1. Y₂ScGaN₄ in R3̄m, uniaxial strain ∥ [11̄00]: -1.5%: mBJ (remark: doubtful) average electron effective mass 0.44 m_e
2. LiCrS₂ in C2/m: LDA (remark: doubtful: it includes the strain energy of another functional's geometry) formation energy from the elements -1.17 eV/atom
3. InAlO₃ in R3c: r²SCAN average electron effective mass 0.30 m_e
4. PbSi₅Ge₆ in P3m1, uniaxial strain ∥ [0001]: +1.5%: PET-OMAD-S (machine-learned potential) cell volume per atom 22.9 Å^3/atom
5. ordered AlP₀.₈As₀.₂ in Cm: PBEsol computed Eg^dir 1.665 eV
6. ScNbS₃ in R3̄: PBE (remark: doubtful) DOS near EF (about ±0.2 eV) 0.537 states/eV per atom
7. AuAgPb₃ in C2, uniaxial strain ∥ [001]: -4.5%: r²SCAN (remark: doubtful) strain-induced change in total energy -1.571 meV atom⁻¹
8. InGaO₃ in R3c: MACE-MPA-0+D3(BJ) (machine-learned potential) (remark: without LO-TO splitting) ω_max(Γ) 624 cm⁻¹
9. Hf₃Ti₃Al₆C₁₀ in P3̄m1: WC DOS near EF (about ±0.4 eV) 0.119 states/eV per atom
10. PtS (platinum(II) sulfide) in P4₂/mmc: GFN1-xTB (tight binding) (remark: doubtful: it relaxed to a cell whose proportions differ from the given one's by over 8%; without LO-TO splitting) ω_max(Γ) 370 cm⁻¹
11. Hg₃S₂Se in P3m1: LDA lowest optical phonon frequency at Γ (imaginary shown as negative) 12.65 cm⁻¹
12. FeO in Fm-3m: PBEsol DOS near EF (about ±0.2 eV) 0.703 states/eV per atom, Fermi velocity averaged over the Fermi surface 3.261 10⁵ m/s, near-EF spin polarization -62.13 %, highest spin magnetic moment among all atomic sites 3.490 μ_B; vs expt.: ordered moment 4.03 μB (for Fe, for the composition Fe₀.₉₉O, at 8 K, by neutron diffraction, on a powder)